First-principles data

Task: estimate the DFT-r2SCAN result for Li2MgSiC2 in I-42d.
Answer: calculated least direct gap 1.46 eV

Q: What does HSE06+D3 give for LiCuMgGeS4 in I-4?
A: The calculated least direct gap is 2.98 eV, the calculated band gap with spin-orbit coupling is 2.97 eV, the density is 3.22 g/cm³ and the energy above competing phases is 16 meV/atom.

Task: estimate the DFT-HSE06 result for Zn2Ga2S5 in C2.
Answer: calculated least direct gap 3.37 eV

Task: estimate the DFT-HSE06 result for BaH2 in Fm-3m.
Answer: calculated least direct gap 3.12 eV

Q: What does DFT-HSE06 give for TlScO3 in R3c?
A: The calculated least direct gap is 2.51 eV and the calculated band gap with spin-orbit coupling is 2.48 eV.

Task: estimate the r2SCAN+rVV10 result for InPa2O6 in P21/m (no spin).
Answer: calculated least direct gap 0.57 eV

Q: What does DFT-HSE06 give for MgAu2F8 in P21/c?
A: The calculated least direct gap is 4.20 eV.

Task: estimate the DFT-HSE06 result for Tl2Ba2O3 in R-3m.
Answer: calculated least direct gap 2.92 eV

Q: What does DFT-HSE06 give for LiCdZn7GaSe8S2 in P2/m?
A: The calculated least direct gap is 1.97 eV.

Q: What does r2SCAN+rVV10 give for SnGe2As4 in I-4?
A: The calculated least direct gap is 0.48 eV.

Task: estimate the DFT-HSE06 result for WP12O24 in P-1.
Answer: calculated least direct gap 4.41 eV and calculated band gap with spin-orbit coupling 4.28 eV

Q: What does HSEsol give for LiCuCdSiSe4 in I-4?
A: The calculated least direct gap is 2.43 eV, the calculated band gap with spin-orbit coupling is 2.35 eV, the density is 4.79 g/cm³ and the energy above competing phases is 3 meV/atom.

Task: estimate the DFT-HSE06 result for FeZr3Ru2Te3 in Imm2.
Answer: calculated least direct gap 2.05 eV and calculated band gap with spin-orbit coupling 1.88 eV

Q: What does DFT-HSE06 give for ZnBeTe2 in Pna21?
A: The calculated least direct gap is 2.76 eV.

As measured, CdSiP2 (I-42d) has a smallest direct gap of 2.65 eV (298 K). As measured, CdSiP2 (chalcopyrite, I-42d) has a band gap of 2.2 eV (0 K).
Task: estimate the DFT-HSE06 result for cadmium silicon phosphide in Pna21.
Answer: calculated least direct gap 2.44 eV and calculated band gap with spin-orbit coupling 2.32 eV

Q: What does DFT-HSE06 give for Lu2AgCuO4 in P-6m2?
A: The calculated least direct gap is 3.87 eV.

Task: estimate the DFT-HSE06 result for ThHf2O6 in C2/c.
Answer: calculated least direct gap 6.37 eV, density 9.22 g/cm³ and energy above competing phases 55 meV/atom

Task: estimate the DFT-HSE06 result for CaSnTe2 in Cmcm.
Answer: calculated least direct gap 0.59 eV and calculated band gap with spin-orbit coupling 0.37 eV

Task: estimate the DFT-HSE06 result for KLi2P in Pmmn.
Answer: calculated least direct gap 1.69 eV

Task: estimate the DFT-HSE06 result for Zn5S3F4 in C2221.
Answer: calculated least direct gap 3.21 eV

Q: What does DFT-r2SCAN give for Sr2Ca4OF10 in R-3m?
A: The calculated least direct gap is 5.33 eV.

Task: estimate the DFT-HSE06 result for GdYBiSc3O6(O2)3 in P1.
Answer: calculated least direct gap 4.54 eV

Task: estimate the DFT-HSE06 result for CsGaTe2 in C2/c.
Answer: calculated least direct gap 2.38 eV

Experiment gives GeSe (orthorhombic layered, Pnma) a smallest direct gap of 1.21 eV (300 K, photoreflectance).
Task: estimate the r2SCAN+rVV10 result for α-germanium selenide in Pnma (no spin).
Answer: calculated least direct gap 1.03 eV